Computed values

- Se in C2/c, no. 15: r2SCAN+D3 atomic volume 24.6 Å^3/atom; vs expt.: Se (P21/c): volume = 29.81 Å³/atom (299 K, diffraction)
- Fe5Si3C in P6_3/mcm, no. 193: PBEsol calculated bandgap energy 0.00 eV
- SbBO3 in Pna2_1, no. 33: LDA magnetic moment 0.00 μB/atom
- Fe3Se4 in Pmm2, no. 25: r2SCAN maximum local moment m_max 3.27 μB, volume magnetization μ0M 0.00 T, E(lowest non-FM order) − E(FM) -372 meV per magnetic atom; vs expt.: Fe3Se4 (monoclinic Cr3S4 type, C2/m): ordered moment = 2.27 μB (powder, for Fe, 4.2 K, neutron diffraction); Fe3Se4 (monoclinic, NiAs type with ordered vacancies, C2/m): saturation magnetisation = 0.101 T (single crystal, 90 K, torque)